Calculations on WMoRu6 in P-6m2, No. 187 with PBE yield a mean density of states in a window of roughly ±0.2 eV centred on E_F of 1.045 states/eV per atom, an arithmetic mean of the Voigt and Reuss shear moduli of 169.4 GPa, a Young's modulus E in the Hill approximation of 428.8 GPa, a C11 of 516.0 GPa, a C12 of 198.9 GPa and a C13 of 181.6 GPa.
Calculations on CoCuSi4 in R-3m, No. 166 with PET-OMAD-S (machine-learned potential) yield a cell volume per atom of 13.3 Å^3/atom.
Calculations on a sheet of Sb4Se3Te3 (+0.75% uniaxial strain along a shortest lattice vector) with PBEsol yield a CBM depth below vacuum of 4.80 eV.
When Al (Fm-3m) is measured, the shear modulus is 27 GPa (291 K), the Young's modulus is 72 GPa (fcc, 293 K), the Poisson's ratio is 0.346 (300 K), the longitudinal speed of sound is 6.42 km/s (polycrystal, 295 K), the transverse speed of sound is 3.13 km/s (polycrystal, commercial purity foil, ultrasonic velocity) and the Debye temperature is 433 K (compiled low-temperature limit). With SevenNet-0 (machine-learned potential), we obtain for Al in Fm-3m, No. 225 an arithmetic mean of the Voigt and Reuss shear moduli of 22.22 GPa, a Young's modulus E in the Hill approximation of 61.06 GPa, a Voigt-Reuss-Hill Poisson ratio ν_VRH of 0.374, a polycrystalline P-wave velocity of 6.366 km/s, a v_t (polycrystal) of 2.857 km/s and an elastic-constant Debye temperature T_D of 377.2 K.
Calculations on Al2PAs in R3m, No. 160 with PBE yield a directionally averaged hole effective mass (harmonic mean) of 0.306 m0, an arithmetic mean of the Voigt and Reuss shear moduli of 43.27 GPa, a Young's modulus E in the Hill approximation of 108.8 GPa, a C11 of 140.3 GPa and a C12 of 46.01 GPa.
Calculations on Ge3Si5 in Amm2, No. 38 (under uniaxial strain of -1.6% in the [010] direction) with PBEsol yield an E_strained − E_unstrained of 2.564 meV per atom and a uniaxial tensile stress (negative in compression) of -2.432 GPa.
With PBE, we obtain for CdCuSSe in Pmm2 a min. optical phonon freq. at Γ (imag. as negative) of 56.77 1/cm.
In the lab, GaAs (P63mc) shows a highest zone-centre phonon of 267 cm⁻¹ (nanostructure, Raman scattering at room temperature). Calculations on wurtzite GaAs in P63mc (on the lattice of AlAs) with LDA (remark: without LO-TO splitting) yield a top zone-centre optical mode of 274 1/cm.
Experimentally, unstrained As2Se3 (C2/m) has a volume of 23.13 Å³/atom (diffraction). With CHGNet 0.3.0+D3(BJ) (machine-learned potential), we obtain for As2Se3 in C2/m, No. 12 (under uniaxial strain of +2% in the [001] direction) (remark: doubtful: it relaxed to a cell whose proportions differ from the given one's by over 8%) a cell volume per atom of 22.8 Å^3/atom.
Calculations on PbHfO2S in Pmm2 with PBEsol yield a cell volume per atom of 17.0 Å^3/atom.
Calculations on In2V2O3S3 in C2, No. 5 (opposite spins on successive (100) layers) with PBE yield a mean density of states in a window of roughly ±0.4 eV centred on E_F of 0.457 states/eV per atom, a largest atomic spin magnetic moment of 1.187 Bohr magnetons and a total energy referenced to the ferromagnetically initialised calculation of 76.93 meV per V atom.
Calculations on Gd2GeSi in Amm2, No. 38 (biaxial ε_∥ = +0.8%, (001) plane) with PBEsol yield a lattice parameter a of 3.914 Å, a lattice parameter b of 4.305 Å, a lattice parameter c of 10.61 Å, a crystallographic density D_x of 7.715 g cm⁻³, an average nearest-neighbor distance of 2.773 Å and a minimum distance from Si to its nearest neighbors of 2.570 Å.
With MACE-MPA-0 (machine-learned potential), we obtain for WMo3 in P4/mmm (+1.5% biaxial strain in the (001) plane, other dimensions held) an E_strained − E_unstrained of 15.80 meV per atom and a direction-averaged in-plane stress σ_ip (positive for tension) of 10.25 GPa.
In experiments on Se (P3121), the C33 is 76.1 GPa (trigonal, single crystal, 298 K), the C44 is 14.9 GPa (hexagonal, single crystal, 300 K), the Poisson's ratio is 0.27 (trigonal, isotropic value calculated from elastic data), the longitudinal speed of sound is 3350 m/s (293 K) and the Debye temperature is 150 K (hexagonal, low-temperature value). In experiments on Se (amorphous), the transverse speed of sound is 0.96 km/s (290 K). With AM05, we obtain for Se in P3121, No. 152 a C33 of 86.08 GPa, a C44 of 24.93 GPa, a Voigt-Reuss-Hill Poisson ratio ν_VRH of 0.195, a polycrystalline P-wave velocity of 2.483 km/s, a v_t (polycrystal) of 1.529 km/s and an elastic-constant Debye temperature T_D of 170.0 K.
Experimentally, Ti (P6/mmm) has a shear modulus of 60 GPa (polycrystal, resonant ultrasound), a Young's modulus of 152 GPa (polycrystal, resonant ultrasound), a C11 of 178.9 GPa (300 K, measured polycrystal stiffness), a C12 of 90.2 GPa (300 K, measured polycrystal stiffness), a C13 of 60.8 GPa (300 K, measured polycrystal stiffness) and a C33 of 228.4 GPa (300 K, measured polycrystal stiffness). Calculations on ω-Ti with GFN1-xTB (tight binding) yield an arithmetic mean of the Voigt and Reuss shear moduli of 40.62 GPa, a Young's modulus E in the Hill approximation of 111.3 GPa, a C11 of 235.3 GPa, a C12 of 130.8 GPa, a C13 of 78.25 GPa and a C33 of 241.5 GPa.
Calculations on MoZr2N3 in P-3m1, No. 164 with PET-OMat-S (machine-learned potential) yield a min. optical phonon freq. at Γ (imag. as negative) of 134.1 1/cm.
Calculations on Pt2CuAl in P4/mmm, No. 123 (under uniaxial strain of +1.5% in the [110] direction) with PBE yield a cell volume per atom of 14.2 Å^3/atom.
With PET-OMat-S (machine-learned potential), we obtain for IrNi3Si4 in Pm, No. 6 a min. optical phonon freq. at Γ (imag. as negative) of 121.5 1/cm.
Calculations on Ge2InSbTe5 in Cm (+4.5% biaxial strain in the (100) plane) with PBE (remark: doubtful: the gap is so narrow that the bands may be inverted) yield an electron band mass of 0.17 m0.
Calculations on TaVN2 in P-6, No. 174 with PBEsol yield a lattice parameter a of 5.038 Å, a lattice parameter c of 5.525 Å, a crystallographic density D_x of 10.66 g cm⁻³ and an average nearest-neighbor distance of 2.031 Å.
With SCAN, we obtain for ScIn3Al2N6 in Cm, No. 8 an electron band mass of 0.22 m0.
Calculations on cubic PdSe2 with SCAN yield a mean density of states in a window of roughly ±0.4 eV centred on E_F of 0.556 states/eV per atom.
With r2SCANh, we obtain for Na2KScF6 in Fm-3m, No. 225 a calculated VBM–CBM gap of 6.99 eV.
Calculations on A15 V3Pb in Pm-3n (+0.8% uniaxial strain along [111]) with LDA (VWN) yield a mean density of states in a window of roughly ±0.2 eV centred on E_F of 1.398 states/eV per atom.